According to SevenNet-0 (machine-learned potential), tetragonal VGeSi (I4mm, no. 107) has a Hill shear modulus of 62.54 GPa, a polycrystalline Young's modulus (Hill) of 167.1 GPa, an elastic stiffness coefficient c11 of 225.2 GPa, an elastic stiffness coefficient c12 of 146.1 GPa, an elastic stiffness coefficient c13 of 123.0 GPa and an elastic stiffness coefficient c33 of 300.6 GPa. According to DFT-PBEsol, a sheet of PbGeAs2 (on the lattice of PbSiAs2) (remark: doubtful) has a WF of 3.92 eV. According to PBEsol+D3(BJ), trigonal Cd6S4SeTe (P3m1, no. 156) (remark: doubtful: it includes the strain energy of another functional's geometry) has an enthalpy of formation of -0.53 eV atom⁻¹. According to DFT-PBE, K2CdCoP2 (Cmce) has an enthalpy of formation of -0.20 eV atom⁻¹. At the DFT-PBEsol level, cubic TiNi4SiO8 (F-43m, no. 216) shows a computed band gap of 0.77 eV. According to DFT-PBEsol, trigonal B3PAsSb (P3m1, no. 156) has a computed lowest direct bandgap of 1.476 eV. In the lab, PdFe3 (Pm-3m) shows a volume of 13.91 Å³/atom (diffraction). At the DFT (r2SCAN) level, L12 PdFe3 (Pm-3m, no. 221) shows a cell volume per atom of 13.0 Å3/atom. According to PET-OMat-S (machine-learned potential), rhombohedral Zr3CN (R3c, no. 161) (+2% (0001) biaxial strain) has a cell volume per atom of 15.4 Å3/atom. According to rev-vdW-DF2, Zr2Si3C4Ge (P3m1) has a cell volume per atom of 13.8 Å3/atom. At the PBE+D3(BJ) level, rhombohedral MgGePBi (R3m, no. 160) ([1-100] axis strained uniaxially by -0.8%) shows a computed band gap of 0.00 eV. According to DFT-PBE, trigonal NbMo2CN2 (P3m1, no. 156) has a product of resistivity and electron mean free path along the c direction of 17.59 10⁻¹⁶ Ω m². According to PET-OMat-S (machine-learned potential), trigonal Au2LiNaTe2 (P-3m1, no. 164) has a cell volume per atom of 26.2 Å3/atom. According to MACE-MPA-0 (machine-learned potential), rhombohedral Bi2AgCoY2 (R3m, no. 160) (+2% (0001) biaxial strain) has a strain energy per atom of 5.914 meV atom⁻¹ and a ⟨σ_∥⟩ (tension positive) of 1.814 GPa. At the r2SCAN+D3(BJ) level, trigonal C5Si7 (P3m1, no. 156) (under 3 GPa pressure) shows a N(E) within ~0.4 eV of E_F of 0.163 states/eV per atom. According to PET-MAD-S 1.6 (machine-learned potential), cubic ordered Ba0.5Sr0.5Ge3 (Fm-3m, no. 225) has a Hill shear modulus of 29.84 GPa, a polycrystalline Young's modulus (Hill) of 74.72 GPa, an elastic stiffness coefficient c11 of 82.72 GPa, an elastic stiffness coefficient c12 of 33.99 GPa, an elastic stiffness coefficient c44 of 34.17 GPa and a Voigt-Reuss-Hill Poisson ratio ν_VRH of 0.252. In the lab, Ni3Nb (Pmmn) shows a volume of 12.44 Å³/atom (diffraction). According to SCAN, delta-Ni3Nb has a cell volume per atom of 12.0 Å3/atom. At the DFT-PBE level, rhombohedral Ga6InSb7 (R3m, no. 160) ([11-20] axis strained uniaxially by -2%) shows an average lateral strain of 0.477 %. At the DFT-PBE level, hexagonal ordered Mg0.625Hg0.375 (P6_3/mcm, no. 193) (+3% [1-100]/[11-20] shear strain) shows a mean nearest-neighbor separation of 2.855 Å, a shortest Mg–neighbor distance in the first coordination shell of 2.812 Å and a longest Mg bond length in the first coordination shell of 3.785 Å. According to DFT (r2SCAN), SiGe (P-6m2) has a cell volume per atom of 21.3 Å3/atom. At the DFT (r2SCAN) level, SnGe (F-43m) (remark: without LO-TO splitting) shows a top zone-centre optical mode of 238 cm-1. According to PW91, monoclinic ordered Sn0.25Ge0.75C (C2/m, no. 12) (remark: doubtful: it includes the strain energy of another functional's geometry) has an enthalpy of formation of 0.64 eV atom⁻¹. At the PBE+U level, orthorhombic V2CaO5 (Pmmn, no. 59) shows a highest spin moment of any atom of 1.040 Bohr magnetons. In the lab, unstrained CrMnO4 (Cmcm) shows a volume of 12.84 Å³/atom (298 K, diffraction). According to PET-OMat-S (machine-learned potential), CrMnO4 (Cmmm) (-1.5% uniaxial strain along [100]) has a cell volume per atom of 9.7 Å3/atom. At the DFT-PBEsol level, trigonal MoNbN2 (P3m1, no. 156) (under 4 GPa pressure) shows a N(E) within ~0.2 eV of E_F of 0.604 states/eV per atom and a Fermi velocity averaged over the Fermi surface of 3.134 10⁵ m/s.